Formula & Symmetry & Case & Method & Remark & Highest zone-center phonon frequency [cm-1] & observed \\
\hline
TaAsO & P2₁/c & - & SevenNet-0 (machine-learned potential) & without LO-TO splitting & 512 & - \\
CoIr₃Sb₄Te₄ & R3 & (0001) biaxial strain, ε = -1.2% & DFT (r2SCAN) & without LO-TO splitting & 241 & - \\
Ti2Co & I4/mcm & - & DFT (r2SCAN) & without LO-TO splitting & 295 & - \\
ZnAl₂SnN₄ & I-42m & - & PET-MAD-S 1.6 (machine-learned potential) & without LO-TO splitting & 694 & - \\
Ta2GeB & P63/mmc & - & hybrid DFT (HSE06) & without LO-TO splitting & 674 & - \\
BaZn₄La & F-43m & - & PET-OMat-S (machine-learned potential) & without LO-TO splitting & 122 & - \\
ordered Cd₀.₆Hg₀.₄Te & R3m & - & PET-OMAD-S+D3(BJ) (machine-learned potential) & without LO-TO splitting & 164 & - \\
CoPdNi₄ & F-43m & - & DFT (PBEsol) & without LO-TO splitting & 449 & - \\
ZrCoNi₄ & F-43m & under an applied pressure of 2.5 GPa & EAM (force field) & without LO-TO splitting & 453 & - \\
CuInS2 & R3m & - & DFT (r2SCAN) & without LO-TO splitting & 342 & CuInS2 (I-42d): highest zone-centre phonon = 328 cm⁻¹ (infrared spectroscopy) \\
MoNi₃ & Pmmm & - & hybrid DFT (HSE06) & without LO-TO splitting & 286 & - \\
ordered Ge₀.₅Sn₀.₅S & C2/m & - & DFT (r2SCAN) & without LO-TO splitting & 246 & - \\
Ta₇Mo & Cmmm & -2.4% (010) biaxial strain, out-of-plane dimension fixed & EAM (force field) & without LO-TO splitting & 204 & - \\
InGa2NSb2 & Cm & - & DFT (PBEsol) & without LO-TO splitting & 550 & - \\
In₃GaSbPAs₂ & Cm & - & DFT (PBEsol) & without LO-TO splitting & 308 & - \\
chalcopyrite ZnSiP2 & I-42d & at 5 GPa & DFT (r2SCAN) & without LO-TO splitting & 519 & ZnSiP2 (I-42d) at ambient pressure: highest zone-centre phonon = 494 cm⁻¹ (optical phonon spectroscopy) \\